Simulation summary

tetragonal lead orthogermanate [I4/mmm, #139] by BEEF-vdW -> volume 14.3 Å³/atom
MgV2O4 [I41/amd], at 10 GPa by PBEsol+SOC -> largest spin moment on one atom 1.522 μB, largest orbital moment on one atom, in size 0.046 μB; vs measured: MgV2O4 (I41/amd) at ambient pressure: ordered moment 0.7 μB (for V, neutron diffraction)
TiV3Mo8 [P-4m2] by r2SCAN -> density of states within about 0.4 eV of the Fermi level 0.931 states/eV per atom, spin polarisation near the Fermi level 31.24 %, largest spin moment on one atom 1.261 μB
Ni9ZnSb2 [P4/mmm] by MS0 -> net magnetic moment 0.18 μB/atom